{"compound": "Cu6Sn", "space_group": "R-3m", "system": "+0.75% biaxial strain in the (10-10) plane", "method": "SOGGA", "volume [Å3/atom]": 13}
{"compound": "open-framework Si (Si24)", "system": "+0.8% uniaxial strain along [001]", "method": "HSE06", "volume [Å3/atom]": 22, "measured": "unstrained Si (Fd-3m): volume = 20.02 Å³/atom (298 K, diffraction)"}
{"compound": "BaZn2O3", "space_group": "Cmmm", "method": "PET-OMat-S (machine-learned potential)", "volume [Å3/atom]": 16}
{"compound": "PbAl2HfO6", "space_group": "Amm2, #38", "method": "vdW-DF-cx", "volume [Å3/atom]": 11}
{"compound": "LaY3Si4", "space_group": "Cm", "system": "Cm order with 39% unlike pairs", "method": "PET-OMAD-S (machine-learned potential)", "volume [Å3/atom]": 22}
{"compound": "HgSnS2", "space_group": "Amm2, #38", "method": "rVV10", "volume [Å3/atom]": 24}
{"compound": "HfV3Co4Si4", "space_group": "Pm", "method": "PET-OMat-S (machine-learned potential)", "volume [Å3/atom]": 13}
{"compound": "C16H11IO", "space_group": "P1, #1", "system": "at 2 GPa", "method": "rVV10", "volume [Å3/atom]": 10}
{"compound": "TaNb2Co2Al7", "space_group": "Cm, #8", "system": "-1.5% uniaxial strain along [010]", "method": "r2SCAN", "volume [Å3/atom]": 15}
{"compound": "MnCuSi2", "space_group": "P21, #4", "method": "PBEsol", "volume [Å3/atom]": 11}
{"compound": "CaCu3Si2", "space_group": "P6/mmm", "method": "PBEsol", "volume [Å3/atom]": 15}
{"compound": "β′-MoO3", "space_group": "P21/c, #14", "method": "PBEsol", "volume [Å3/atom]": 14, "measured": "volume = 13.18 Å³/atom (diffraction)"}
{"compound": "Co2RhNi2Al5", "space_group": "Amm2", "system": "+1% biaxial strain in the (010) plane", "method": "PET-OMat-S (machine-learned potential)", "volume [Å3/atom]": 12}
{"compound": "TiAgF6", "space_group": "P-1", "method": "r2SCAN", "volume [Å3/atom]": 14, "measured": "volume = 14.10 Å³/atom (diffraction)"}
{"compound": "fcc Pd", "method": "GFN1-xTB (tight binding)", "volume [Å3/atom]": 16, "measured": "volume = 14.71 Å³/atom (diffraction)"}
{"compound": "Hf2Zr2TiO10", "space_group": "R3m, #160", "method": "r2SCAN", "volume [Å3/atom]": 11}
{"compound": "SrMn2Te3", "space_group": "P-3m1, #164", "method": "PET-OMat-S (machine-learned potential)", "remark": "not the ground state", "volume [Å3/atom]": 29}
{"compound": "Sc4RuCo", "space_group": "I422, #97", "system": "at 6 GPa", "method": "HSE06", "volume [Å3/atom]": 18}
{"compound": "Rh3Cu2Ag2", "space_group": "I4mm, #107", "method": "PBEsol", "volume [Å3/atom]": 14}
{"compound": "Be6CdHgSe8", "space_group": "F-43m, #216", "method": "MACE-MPA-0 (machine-learned potential)", "volume [Å3/atom]": 21}
{"compound": "Si2C3", "space_group": "Imma", "system": "+1.6% biaxial strain in the (010) plane", "method": "rVV10", "volume [Å3/atom]": 12}
{"compound": "Sr4CuAuAs2", "space_group": "P4/mmm, #123", "method": "MACE-MPA-0 (machine-learned potential)", "volume [Å3/atom]": 28}
{"compound": "MgCd4Se2Te3", "space_group": "R3m, #160", "method": "r2SCAN", "volume [Å3/atom]": 32}
{"compound": "MgCo2F6", "space_group": "P-31m, #162", "method": "CHGNet 0.3.0 (machine-learned potential)", "remark": "doubtful: it relaxed to a cell whose proportions differ from the given one's by over 8%", "volume [Å3/atom]": 12}
{"compound": "CO2-III", "space_group": "Cmce", "system": "at 6 GPa", "method": "LDA", "volume [Å3/atom]": 10, "measured": "CO2 (Pa-3) at ambient pressure: volume = 14.82 Å³/atom (150 K, diffraction)"}
{"compound": "YbOCl", "space_group": "R-3m, #166", "system": "-2% uniaxial strain along [11-20]", "method": "HSE06+D3", "volume [Å3/atom]": 18}
{"compound": "Cd3ZnS2Te2", "space_group": "R3m", "system": "-0.5% biaxial strain in the (0001) plane", "method": "HSE06", "volume [Å3/atom]": 28}
{"compound": "C18H4F4N4S4", "space_group": "P-1, #2", "method": "r²SCAN+D3(BJ)", "volume [Å3/atom]": 12, "measured": "volume = 12.15 Å³/atom (93 K, diffraction)"}
{"compound": "Al2Te3", "space_group": "I41md, #109", "system": "+1.2% uniaxial strain along [110]", "method": "HSE06", "volume [Å3/atom]": 36}
{"compound": "Fe4IrCoSi2", "space_group": "P-4m2, #115", "method": "LDA", "volume [Å3/atom]": 11}
{"compound": "LaYNi4Ga2", "space_group": "P-6m2, #187", "system": "+2.4% biaxial strain in the (0001) plane", "method": "HSE06", "volume [Å3/atom]": 18}
{"compound": "In2Ga3P5", "space_group": "Cm", "method": "PET-OMat-S (machine-learned potential)", "volume [Å3/atom]": 23}